* Sc2GeS4 (space group Pnma): DD-r²SCANH with spin-orbit coupling computed energy gap 2.01 eV
* KLiO (space group Cmce): DFT-HSE06 computed energy gap 4.13 eV
* Ba24NbMo7O48 (space group P1): DFT-HSE06 computed energy gap 2.38 eV
* Ba12V4O19 (space group C2/m): DFT-HSE06 computed energy gap 0.00 eV
* InGaAsP (space group R3m): HSE06 with spin-orbit coupling computed energy gap 1.11 eV
* Hg3CdSe4 (space group Pmn21): r²SCANh computed energy gap 0.28 eV
* WSb2O6 (space group P-1): DFT-HSE06 computed energy gap 2.46 eV [expt.: WSb2O6 (P-1): band gap = 2.42 eV (nanostructure, UV-vis absorption edge of a suspension)]
* BiWO4 (space group Cmcm): DFT-HSE06 computed energy gap 0.00 eV
* Ag18Bi5PdSe18 (space group P1): r²SCAN+rVV10 computed energy gap 0.00 eV
* calcium metaniobate (CaNb2O6) (space group Pbcn): DD-r²SCANH with spin-orbit coupling computed energy gap 6.23 eV
* NaSb (space group P21/c): G0W0 with spin-orbit coupling computed energy gap 1.11 eV [expt.: band gap = 0.82 eV]
* SbB15Se16 (space group Cm): DFT-HSE06 computed energy gap 1.27 eV